formula; symmetry; case; theory; result; expt.
MoWTaHf; Cmm2; -; r2SCAN+SOC; energy of formation 0.06 eV/atom; -
2H-Ge; -; uniaxial strain ∥ [1-100]: +2%; DFT (r2SCAN); "lattice constant a 4.051 Å; lattice constant c 6.587 Å; density 5.215 g/cm³; mean distance to the nearest neighbour 2.461 Å; shortest distance from Ge to its first shell of neighbours 2.461 Å; longest distance from Ge to its first shell of neighbours 2.477 Å"; "Ge (P63/mmc): a = 3.986, c = 6.577 Å (nanostructure, synchrotron X-ray diffraction); unstrained Ge (α, Fd-3m): density 5.32 g/cm³"
AuEuGe; P-6m2; -; hybrid DFT (HSE06); net moment 2.33 μB/atom; -
NiV; P2_1/m; uniaxial strain ∥ [010]: -1.6%; DFT (LDA); volume 11.0 Å³/atom; -
Mg3Cd3Se2Te4; P3m1; -0.5% biaxial strain in the (0001) plane; MACE-MPA-0 (machine-learned potential); volume 33.0 Å³/atom; -
TaCa3N3; Cmcm; -; DFT (PBEsol); elastic Debye temperature 403.6 K; -
Zr2IrNi3; R-3m; -; hybrid DFT (HSE06); "elastic constant C33 274.6 GPa; elastic constant C44 91.51 GPa; Poisson's ratio (Hill average) 0.315; longitudinal speed of sound in a polycrystal 5.449 km/s; transverse speed of sound in a polycrystal 2.833 km/s; elastic Debye temperature 387.5 K"; -
Hf2N; Pnnm; -; DFT (r2SCAN); "electron-phonon coupling constant λ 0.407; electrons' mean free path at 300 K 5.904 nm"; -